NiAs-type NiBi (P63/mmc) by r2SCAN+rVV10 => crystal density 11.73 g/cm^3, E_coh 3.73 eV/atom, DOS at the Fermi level 0.616 per eV per atom
cesium potassium zinc selenide (Cs3KZnSe3) (No. 159) by HSE06 => calculated smallest valence-to-conduction band separation at the same k-point 3.00 eV
Ba2PaN2 (P-3m1) by vdW-DF-cx => total magnetic moment per atom 0.00 μB per atom
copper protactinium oxide (CuPaO3) (No. 12) by r2SCAN => ΔHf -2.69 eV/atom
magnesium zirconium nitride (MgZr2N) (No. 164) by r2SCAN+rVV10 => total magnetic moment per atom 0.00 μB per atom
GeTa4O12 (No. 82) by r2SCAN => ΔHf -2.86 eV/atom
lithium aluminum rhodium sulfide (Li2AlRhS4) (No. 164) by r2SCAN => crystal density 3.56 g/cm^3, energy relative to the most stable decomposition products 39 meV per atom, E_coh 4.18 eV/atom
K3TaMn2P4 (Cm), element: Mn by r2SCAN+U+V => mean U_LR (r2SCAN) 5.40 eV, average intersite interaction V with the ligands from r2SCAN linear-response theory 0.15 eV
potassium copper chloride (KCu2Cl3) (No. 63) by r2SCAN => crystal density 3.20 g/cm^3, energy relative to the most stable decomposition products 29 meV per atom, E_coh 3.21 eV/atom
FePSe (No. 14) by HSE06 => calculated smallest valence-to-conduction band separation at the same k-point 2.17 eV
half-Heusler MgNiSb by PBE => mean atomic volume 18.8 Å³ per atom
C2H5S2Cl9 (No. 1) by r2SCAN+D3 => total magnetic moment per atom 0.00 μB per atom
FeGeP2 (No. 122) by r2SCAN => maximum local magnetic moment 2.83 μ_B, μ_0M_s 0.00 T, abs(P(EF)) 0.0 %, FM stabilisation energy against the most favourable competing order -276 meV per magnetic atom
AlPO4 (No. 173) by r2SCAN => total magnetic moment per atom 0.00 μB per atom
scandium chromium fluoride (ScCrF6) (No. 148) by r2SCAN+U => crystal density 3.26 g/cm^3, energy relative to the most stable decomposition products -3 meV per atom
barium zinc phosphide (Ba2ZnP2) (No. 72) by PBE => total magnetic moment per atom 0.00 μB per atom
mercury palladium vanadium sulfide (HgPdV2S4) (No. 12) by r2SCAN => total magnetic moment per atom 0.00 μB per atom
intermetallic KIrIn2 (No. 63) by r2SCAN => calculated bandgap 0.00 eV
I4O10 (P-1) by r2SCAN+rVV10 => ΔHf -0.21 eV/atom; vs experiment: I2O5 (P21/c): formation enthalpy -158.07 kJ/mol (298 K)
nickel telluride (NiTe) (No. 166) by r2SCAN+rVV10 => total magnetic moment per atom 0.00 μB per atom
magnesium aluminum selenide (MgAl2Se4) (No. 156) by HSEsol => calculated smallest valence-to-conduction band separation at the same k-point 1.61 eV, crystal density 4.04 g/cm^3
La2Br2Cl (C2/m) by r2SCAN+rVV10 => crystal density 4.74 g/cm^3, energy relative to the most stable decomposition products 63 meV per atom, E_coh 4.52 eV/atom
lanthanum magnesium hydride (LaMg2H7) (No. 92) by r2SCAN => mean atomic volume 9.8 Å³ per atom
cesium potassium scandium fluoride (Cs2KScF6) (No. 225) by HSE06 => calculated smallest valence-to-conduction band separation at the same k-point 8.98 eV, crystal density 3.88 g/cm^3, energy relative to the most stable decomposition products -29 meV per atom
europium nickel phosphide (EuNi2P2) (No. 139) by PBE => ΔHf -0.94 eV/atom
KSiF5·H2O (No. 8) by r2SCAN+rVV10 => crystal density 2.77 g/cm^3, energy relative to the most stable decomposition products 2 meV per atom, E_coh 4.51 eV/atom
ScVBO4 (Pnma) by HSE06 => total magnetic moment per atom 0.00 μB per atom
fluorite-type BaF2 by a calculation of Ce³⁺'s light (PBEsol ΔSCF and a learned potential's force constants) => width of each of the two Ce³⁺ emission bands at 300 K 130 meV
cesium zinc scandium selenide (CsZnScSe3) (No. 63) by r2SCAN+rVV10 => crystal density 4.83 g/cm^3, E_coh 4.02 eV/atom
SiS2 (No. 14) by HSE06+D3 => total magnetic moment per atom 0.00 μB per atom
Na3Sc3C2Cl4 (No. 164) by r2SCAN => crystal density 2.93 g/cm^3, E_coh 4.56 eV/atom
intermetallic TiMnIrPt (No. 216) by r2SCAN+rVV10 => mean atomic volume 14.8 Å³ per atom